* hexagonal CrAl3 (P63/mmc, hexagonal), (0001) facet, film thickness 9.1 Å: DFT-HSE06 density of states within about 0.2 eV of the Fermi energy 0.336 states/eV per atom, spin polarization around the Fermi energy -37.04 %, maximum atom-resolved spin moment 3.624 μB
* tetragonal MgAl2GeN4 (I-42m, tetragonal): DFT-HSE06 computed E_g 4.71 eV
* orthorhombic La2Pd3AuP4 (C222, orthorhombic), selenium substitutional on phosphorus (site 2 of 3), sublattice concentration 1/12: PET-OMat-S (machine-learned potential) substitution energy E_sub 0.45 eV
* orthorhombic Cd2Hg2STe3 (Pmm2, orthorhombic), arsenic substitutional on tellurium (site 1 of 3), sublattice concentration 1/12: PET-OMat-S (machine-learned potential) substitution energy E_sub 0.96 eV
* monoclinic ZrTi2PdSi4 (Pm, monoclinic), germanium substitutional on silicon (next to 2 Pd, 2 Si and 4 Ti), doped with 25% germanium: DFT-PBEsol density of states within about 0.4 eV of the Fermi energy 0.486 states/eV per atom
* rhombohedral BiSbSe2Te (R3m, rhombohedral), nanosheet, 1L: r2SCAN+D3(BJ) electron affinity (EA) 4.65 eV
* monoclinic ScPdAu4 (C2/m, monoclinic): PET-OMAD-S (machine-learned potential) E_f -0.51 eV/atom
* tetragonal Sn2PbCdS4 (P4/mmm, tetragonal): DFT-PBEsol density of states within about 0.4 eV of the Fermi energy 0.146 states/eV per atom
* rhombohedral Ga2Al5P4Sb3 (R3m, rhombohedral), tin substitutional on aluminum (site 1 of 5), doped with 20% tin: DFT-HSE06 computed HOMO-LUMO energy gap ΔE_HL 0.000 eV
* tetragonal Cs2SeF4Cl2 (I4/m, tetragonal): DFT-HSE06 (remark: doubtful) electron effective mass 1.80 mₑ
* tetragonal Sr8BiSb5 (I-4, tetragonal), neutral missing strontium atom (site 2 of 2), 28 atoms per supercell, pure elements as reference: DFT-r2SCAN E_f 3.73 eV
* orthorhombic BaMgY2O5 (Immm, orthorhombic): DFT-PBEsol E_f -3.27 eV/atom
* tetragonal Zr4ZnSb (P4/mcc, tetragonal), (101) facet, film thickness 4.3 Å: DFT-r2SCAN mean distance to the closest neighbouring atom 2.822 Å, slab thickness between the outermost nuclei 3.363 Å, closest atom–atom distance 2.677 Å
* Mg2Al2S2Se3, neutral Se vacancy (3-fold site) in a sheet, 36-atom cell, from the pure elements: DFT-HSE06 (remark: doubtful: it includes the strain energy of another functional's geometry) E_f 4.29 eV
* trigonal Zr6AlTe2 (P31m, trigonal), neutral tellurium interstitial, 27 atoms/cell: DFT-r2SCAN density of states within about 0.4 eV of the Fermi energy 0.664 states/eV per atom
* hexagonal Co3PtNi3 (P63/m, hexagonal), (0001) facet, film thickness 8.2 Å: DFT-PBEsol density of states within about 0.2 eV of the Fermi energy 1.211 states/eV per atom, spin polarization around the Fermi energy -77.69 %, maximum atom-resolved spin moment 1.868 μB
* monoclinic WMo2Se3Te3 (Cm, monoclinic): HSE06+D3 a 13.89 Å, cell length b 3.380 Å, unit-cell edge length c 10.66 Å, ρ 8.093 g/cm³, mean distance to the closest neighbouring atom 2.571 Å, angle β between the conventional lattice vectors a and c 125.3 °
* monoclinic Mg2Cd4S5Se (Cm, monoclinic), neutral magnesium interstitial, 36 atoms/cell: DFT (LDA) (remark: doubtful) total magnetic moment per cell 0.000 μB
* tetragonal SrCuSF (P4/nmm, tetragonal), (100) facet, film thickness 17.5 Å: HISS computed E_g (direct) 3.038 eV [measured: bulk SrCuSF (P4/nmm): band gap = 3.1 eV]
* rhombohedral PtCu3Al3 (R3m, rhombohedral), zinc substitutional on aluminum (next to 9 Al and 3 Pt), sublattice concentration 1/12: DFT-PBEsol density of states within about 0.4 eV of the Fermi energy 0.343 states/eV per atom
* hexagonal La5Pb3Se (P63/mcm, hexagonal), neutral missing lead atom, 36 atoms/cell: DFT-r2SCAN average outward breathing displacement of the defect's nearest neighbours 0.019 Å, maximum change in position of a host atom 0.136 Å
* cubic Rb2MnHgCl6 (Fm-3m, cubic), (100) facet, film thickness 10.8 Å: r2SCAN+rVV10 (remark: not the ground state) ionization potential 5.68 eV
* Ca3AuSn3Ge2 (P31m), neutral Ge vacancy, 27-atom cell, from the pure elements: DFT-HSE06 (remark: doubtful: it includes the strain energy of another functional's geometry) E_f 0.46 eV
* Ni6AuAg3In2 (P3m1), neutral Au interstitial, 36-atom cell, from the pure elements: AM05 (remark: doubtful: it includes the strain energy of another functional's geometry) E_f -0.75 eV